{"formula": "alpha-quartz GeO2", "sg": "P3121", "xc": "PET-MAD-S 1.6 (machine-learned potential)", "volume per atom [Å3/atom]": 13.7, "expt.": "volume = 13.53 Å³/atom (diffraction)"}
{"formula": "Fe6GaGe", "sg": "P-6m2", "xc": "r2SCAN", "volume per atom [Å3/atom]": 12.2}
{"formula": "Ag2 Ca1 Ga4 Y1", "sg": "Amm2, No. 38", "case": "-3% uniaxial strain along [100]", "xc": "PET-MAD-S 1.6 (machine-learned potential)", "volume per atom [Å3/atom]": 19.3}
{"formula": "Pb2CdS2Se", "sg": "Imm2", "xc": "PET-MAD-S 1.6 (machine-learned potential)", "volume per atom [Å3/atom]": 25.5}
{"formula": "Ag2 Al3 Cu3 Ni2", "sg": "Cm, No. 8", "case": "at 12 GPa", "xc": "PBEsol", "volume per atom [Å3/atom]": 12.7}
{"formula": "Ba2 Mg1 N1 Zn1", "sg": "P4/mmm, No. 123", "xc": "r2SCAN", "volume per atom [Å3/atom]": 27.6}
{"formula": "Pt1 S1 Se1", "sg": "I2_12_12_1, No. 24", "xc": "PBEsol", "volume per atom [Å3/atom]": 19.1}
{"formula": "Ga1 Si1 Sn1 Y1", "sg": "P4/mmm, No. 123", "xc": "r2SCAN", "volume per atom [Å3/atom]": 21.2}
{"formula": "Ge4 S2 Se1 Te1", "sg": "R3m, No. 160", "case": "R3m order with 20% unlike pairs", "xc": "r2SCAN", "volume per atom [Å3/atom]": 23.4}
{"formula": "Ba1 K2 O4 Pt1", "sg": "I-4m2, No. 119", "case": "+2% biaxial strain in the (001) plane", "xc": "PBEsol", "volume per atom [Å3/atom]": 17.5}
{"formula": "Al1 Ga7 Te8", "sg": "P3m1, No. 156", "xc": "rVV10", "volume per atom [Å3/atom]": 31.7}
{"formula": "In1 Li1 Ni1 Zr1", "sg": "F-43m, No. 216", "xc": "MACE-MPA-0 (machine-learned potential)", "volume per atom [Å3/atom]": 16.1}
{"formula": "Cs2Lu2Bi2S", "sg": "I4/mmm", "case": "+1.6% uniaxial strain along [100]", "xc": "PET-OMat-S (machine-learned potential)", "volume per atom [Å3/atom]": 39.0}
{"formula": "Ti3C2Si", "sg": "P63/mmc", "xc": "CHGNet 0.3.0 (machine-learned potential)", "volume per atom [Å3/atom]": 12.0, "expt.": "volume = 11.96 Å³/atom (diffraction)"}
{"formula": "V2Re2C3", "sg": "C2/m", "xc": "PBEsol", "volume per atom [Å3/atom]": 10.0}
{"formula": "Fe1 Sn4", "sg": "P4/mcc, No. 124", "xc": "HSE06", "volume per atom [Å3/atom]": 22.3}
{"formula": "9R-ZnS", "sg": "R3m", "xc": "PBEsol", "volume per atom [Å3/atom]": 19.2, "expt.": "ZnS (10-layer polytype, P63mc): volume = 19.76 Å³/atom (diffraction)"}
{"formula": "Sn2Pb2SSe3", "sg": "P3m1", "case": "at 4.5 GPa", "xc": "r2SCAN", "volume per atom [Å3/atom]": 31.1}
{"formula": "Ba3 Cd1 Ga3 Sr3 Zn2", "sg": "Imm2, No. 44", "xc": "PBEsol", "volume per atom [Å3/atom]": 30.5}
{"formula": "C1 Nb2 Si1", "sg": "P6_3/mmc, No. 194", "case": "+1% biaxial strain in the (0001) plane", "xc": "PBEsol", "volume per atom [Å3/atom]": 13.7}
{"formula": "HfPt2S2Se4", "sg": "P3m1", "xc": "r2SCAN+D3(BJ)", "volume per atom [Å3/atom]": 21.8}
{"formula": "C2H12Ga2N2", "sg": "P2_1/c, No. 14", "case": "at 8 GPa", "xc": "PET-OMat-S+D3(BJ) (machine-learned potential)", "volume per atom [Å3/atom]": 7.0}
{"formula": "Ru1 Ti3 Zn2", "sg": "P4/mmm, No. 123", "case": "+1% uniaxial strain along [001]", "xc": "PBEsol", "volume per atom [Å3/atom]": 14.7}
{"formula": "Ta7 Ti1", "sg": "P4/mmm, No. 123", "case": "-1% uniaxial strain along [001]", "xc": "r2SCAN", "volume per atom [Å3/atom]": 17.9}
{"formula": "Pd3Ag2", "sg": "P4/mmm", "case": "+2% biaxial strain in the (001) plane", "xc": "EAM (force field)", "volume per atom [Å3/atom]": 15.7}
{"formula": "Ru2NiAgAl6", "sg": "Amm2", "xc": "PET-OMat-S (machine-learned potential)", "volume per atom [Å3/atom]": 14.1}
{"formula": "C12H12N2Te2", "sg": "P-1", "case": "-1.2% uniaxial strain along [001]", "xc": "rVV10", "volume per atom [Å3/atom]": 11.2, "expt.": "unstrained C12H12N2Te2 (P-1): volume = 11.63 Å³/atom (93 K, diffraction)"}
{"formula": "Cd2Hg3Te5", "sg": "I-4m2", "xc": "revTPSS", "volume per atom [Å3/atom]": 35.5}
{"formula": "Nb3RhCo4Ir4", "sg": "P2/m", "xc": "PBEsol", "volume per atom [Å3/atom]": 13.3}
{"formula": "bcc Y", "case": "at 2 GPa", "xc": "rVV10", "volume per atom [Å3/atom]": 31.2, "expt.": "Y (P63/mmc) at ambient pressure: volume = 33.18 Å³/atom (diffraction)"}
{"formula": "Te1 Zn1", "sg": "P6_3/mmc, No. 194", "case": "started as P63/mmc", "xc": "r2SCAN", "remark": "doubtful: it relaxed to a cell whose proportions differ from the given one's by over 8%", "volume per atom [Å3/atom]": 30.3, "expt.": "Te1 Zn1 (F-43m): volume = 28.22 Å³/atom (diffraction)"}
{"formula": "Al5 Mn1", "sg": "P-62m, No. 189", "xc": "SCAN+rVV10", "volume per atom [Å3/atom]": 14.0}